AgCu3Al4Se8 [P1] by r²SCAN+rVV10 => volume per atom 22.1 A^3/atom
SnV₄O₁₂ [C2] by HSE06 => volume per atom 14.9 A^3/atom
Tb2Ni2Zn [Immm] by PBEsol => volume per atom 17.7 A^3/atom
CuHg₈Zn₇O₁₆ [P1̄] by r²SCANh => volume per atom 13.1 A^3/atom
Ni₇MoO₁₆ [P1̄] by r²SCAN+U+rVV10 => volume per atom 10.1 A^3/atom
Rb₂Na(SO₃)(OH)₃ [R3], spin-restricted by r2SCAN => volume per atom 11.8 A^3/atom
Ni15FeSi8O32 [C2/m] by HSE06 => volume per atom 9.3 A^3/atom
CdIn2SnO6 [R3] by r2SCAN => volume per atom 12.8 A^3/atom
Cs₂HgGeTe₄ [I4̄2m] by vdW-DF3-opt2 => volume per atom 37.5 A^3/atom
Ag₂HgSnSe₃S [Cm] by r²SCAN+rVV10 => volume per atom 26.6 A^3/atom
TiV₂B₄ [Immm] by r2SCAN => volume per atom 8.8 A^3/atom
Hf₂V₃Co [P6₃/mmc] by r2SCAN => volume per atom 15.4 A^3/atom
GdNi₂Al [Pmma] by r2SCAN => volume per atom 16.5 A^3/atom
Cu₂NiMn₃O₈ [P4₃32] by r2SCAN => volume per atom 10.0 A^3/atom
Th₃AsN₃ [R3m] by r2SCAN => volume per atom 19.6 A^3/atom
Fe₄CoGe₂ [R3̄m] by r2SCAN => volume per atom 12.1 A^3/atom
Y₄IrIn [F4̄3m] by r2SCAN => volume per atom 26.7 A^3/atom
Ba₂TaO₄ [I4/mmm] by r2SCAN => volume per atom 16.0 A^3/atom
Ba₈Sr₈HfTi₁₅O₄₈ [Imm2] by r²SCANh => volume per atom 12.5 A^3/atom
Ag₃TaSe₂S₂ [C2] by r²SCAN+rVV10 => volume per atom 23.5 A^3/atom
Ga₁₇As₇O₄₂ [P1], spin-restricted by r²SCANh => volume per atom 11.6 A^3/atom
Si₂BAs [I4̄2d] by r2SCAN => volume per atom 16.2 A^3/atom
tetragonal BaWO₄ by r²SCAN+rVV10 => volume per atom 16.6 A^3/atom
Pb₃(BO₃)₂ [C2/m] by optB86b-vdW => volume per atom 15.1 A^3/atom
Ba2MnSi2O7 [P-421m] by HSE06 => volume per atom 15.7 A^3/atom
LiSiB [F4̄3m] by r²SCAN+rVV10 => volume per atom 10.3 A^3/atom
CaTi₂Rh₃ [P4/mmm] by PBEsol => volume per atom 16.2 A^3/atom
Ba₂CuZr₃F₂₀ [P1] by r2SCAN => volume per atom 14.9 A^3/atom
Nb₂CP MAX phase by r2SCAN => volume per atom 13.7 A^3/atom
CsTaN₂ [I4̄2d] by r²SCAN+rVV10 => volume per atom 20.9 A^3/atom
Sr₁₆CrGe₁₅O₄₈ [Fm3̄m] by r²SCANh => volume per atom 10.9 A^3/atom
CsCl-type ScAg by PBEsol => volume per atom 19.4 A^3/atom [expt.: volume 19.86 Å³/atom (diffraction)]